Formula & Space group & Case & experimental value & Theory & Remark & Result \\
\hline
N₃Zr₄ & C2/m & - & - & GGA-PBEsol & - & DOS near EF (about ±0.2 eV) 0.361 states/eV per atom; G_VRH 114.3 GPa; E_Hill 291.0 GPa; VRH Poisson's ratio 0.273; polycrystalline longitudinal sound velocity 7.163 km/s; S-wave velocity of the polycrystalline material 4.004 km/s \\
IrRe₃ & Pm-3m & - & - & HSE06 hybrid DFT & - & DOS near EF (about ±0.2 eV) 0.503 states/eV per atom; average Fermi velocity 7.744 10⁵ m/s \\
Pt7In & Fm-3m & on the lattice of Hg7In & - & GGA-PBEsol & - & DOS near EF (about ±0.2 eV) 2.133 states/eV per atom; elastic constant C11 -14.55 GPa; elastic constant C12 -19.34 GPa; elastic constant C44 -17.45 GPa \\
Co₂PdSi₂ & P4/mbm & +2.4% (100) biaxial strain & - & TASK & - & DOS near EF (about ±0.2 eV) 0.511 states/eV per atom \\
PdRu₈ & I4/mmm & - & - & r2SCAN meta-GGA & - & DOS near EF (about ±0.2 eV) 1.041 states/eV per atom; G_VRH 182.5 GPa; E_Hill 457.0 GPa; elastic constant C11 562.7 GPa; elastic constant C12 134.6 GPa; elastic constant C13 222.1 GPa \\
hexagonal B₂Mg & - & - & shear modulus 115.3 GPa (ceramic, resonant ultrasound spectroscopy), Young's modulus 273.5 GPa (ceramic, resonant ultrasound spectroscopy) & vdW-DF3-opt2 & - & DOS near EF (about ±0.2 eV) 0.234 states/eV per atom; average Fermi velocity 8.365 10⁵ m/s; G_VRH 123.6 GPa; E_Hill 290.7 GPa; elastic constant C11 434.1 GPa; elastic constant C12 60.09 GPa \\
AlCoCuNi & Pmmm & - & - & DFT-LDA & doubtful: it relaxed to a cell whose proportions differ from the given one's by over 8% & DOS near EF (about ±0.2 eV) 0.583 states/eV per atom; average Fermi velocity 2.535 10⁵ m/s; largest atomic spin magnetic moment 0.000 μB \\
AlCoMnRh & F-43m & - & - & HSE06 hybrid DFT & - & DOS near EF (about ±0.2 eV) 0.459 states/eV per atom; spin polarization near EF -48.63 %; G_VRH 72.62 GPa; E_Hill 185.3 GPa; elastic constant C11 207.6 GPa; elastic constant C12 102.9 GPa \\
Al₂Ir₃Sr & P6/mmm & - & - & SCAN+rVV10 & doubtful & DOS near EF (about ±0.2 eV) 0.518 states/eV per atom \\
MoIrCo6 & P4/mmm & - & - & DFT-LDA & doubtful: the smearing may have much effect on the result & DOS near EF (about ±0.2 eV) 1.544 states/eV per atom; spin polarization near EF 14.98 %; largest atomic spin magnetic moment 0.799 μB \\
In4NAs3 & Pmm2 & +1.5% biaxial strain in the (001) plane & - & HSE06 hybrid DFT & - & DOS near EF (about ±0.2 eV) 0.014 states/eV per atom \\
NbSnSe4 & - & sheet & - & WC & - & DOS near EF (about ±0.2 eV) 0.493 states/eV per atom \\
Co₆MoTi & P-6m2 & -3% (0001) biaxial strain & - & r2SCAN meta-GGA & - & DOS near EF (about ±0.2 eV) 0.759 states/eV per atom; mean in-plane normal stress in the tension-positive convention -19.53 GPa \\
Ag₃Sn & Fm-3m & - & - & WC & - & DOS near EF (about ±0.2 eV) 0.221 states/eV per atom; average Fermi velocity 11.67 10⁵ m/s \\
Yb2AgAuIn4 & Amm2 & - & - & DFT-LDA & doubtful & DOS near EF (about ±0.2 eV) 0.340 states/eV per atom \\
Ni2CuAl4 & R3m & - & - & GGA-PBEsol & - & DOS near EF (about ±0.2 eV) 0.451 states/eV per atom \\
FeIrSi₂Y & I-4m2 & +2% (001) biaxial strain & - & GGA-PBEsol & - & DOS near EF (about ±0.2 eV) 0.417 states/eV per atom; E_strained − E_unstrained 12.38 meV/atom; mean in-plane normal stress in the tension-positive convention 6.370 GPa \\
AlCoFe & I4mm & - & - & r²SCAN-L & - & DOS near EF (about ±0.2 eV) 0.602 states/eV per atom; average Fermi velocity 3.577 10⁵ m/s; spin polarization near EF -35.72 %; largest atomic spin magnetic moment 2.287 μB \\
Ir2TiGa & Fm-3m & on the lattice of Ir2ZnGa & - & GGA-PBEsol & - & DOS near EF (about ±0.2 eV) 1.279 states/eV per atom; average Fermi velocity 1.968 10⁵ m/s \\
LaSi₂SrZn₂ & P-3m1 & - & - & GGA-PBEsol & - & DOS near EF (about ±0.2 eV) 0.428 states/eV per atom \\
Al₅Co₂Ni₂Rh & P4/mmm & - & - & GGA-PBEsol & - & DOS near EF (about ±0.2 eV) 0.514 states/eV per atom; G_VRH 96.21 GPa; E_Hill 246.6 GPa; elastic constant C11 274.3 GPa; elastic constant C12 142.5 GPa; elastic constant C13 151.2 GPa \\
HgCoS2 & P63/mmc & - & - & DFT-LDA & - & DOS near EF (about ±0.2 eV) 0.527 states/eV per atom \\
Cr₃Ni & Cmmm & - & - & r2SCAN meta-GGA & - & DOS near EF (about ±0.2 eV) 0.882 states/eV per atom; average Fermi velocity 3.292 10⁵ m/s \\
Cu₃Se₂ & R32 & - & - & HSE12s & - & DOS near EF (about ±0.2 eV) 0.650 states/eV per atom \\
C₃Ge₂ & Imma & - & - & MS-PBEl & - & DOS near EF (about ±0.2 eV) 0.267 states/eV per atom \\
LaRuPtSi2 & P4/nmm & - & - & vdW-DF2 & - & DOS near EF (about ±0.2 eV) 0.465 states/eV per atom \\
Fe₂Nb & Fd-3m & spin polarization neglected & - & LAK & - & DOS near EF (about ±0.2 eV) 1.430 states/eV per atom \\
Ba₃Bi₄In₂ & C2/m & uniaxial strain ε = +0.5% along [001] & - & r2SCAN meta-GGA & - & DOS near EF (about ±0.2 eV) 0.145 states/eV per atom; E_strained − E_unstrained 0.046 meV/atom; uniaxial stress (+ tensile, − compressive) 0.144 GPa \\
HfPd8 & I4/mmm & - & - & mBEEF & - & DOS near EF (about ±0.2 eV) 0.899 states/eV per atom \\
CdLaPb & P6₃mc & - & - & HSE06 hybrid DFT & doubtful & DOS near EF (about ±0.2 eV) 0.545 states/eV per atom \\
Ti2Mo5Co & Pmmm & +2% uniaxial strain along [100] & - & HSE06 hybrid DFT & - & DOS near EF (about ±0.2 eV) 0.547 states/eV per atom; spin polarization near EF 19.93 %; largest atomic spin magnetic moment 1.810 μB \\
Pt₅SbSc & P4/mmm & - & - & DFT-LDA & - & DOS near EF (about ±0.2 eV) 0.172 states/eV per atom \\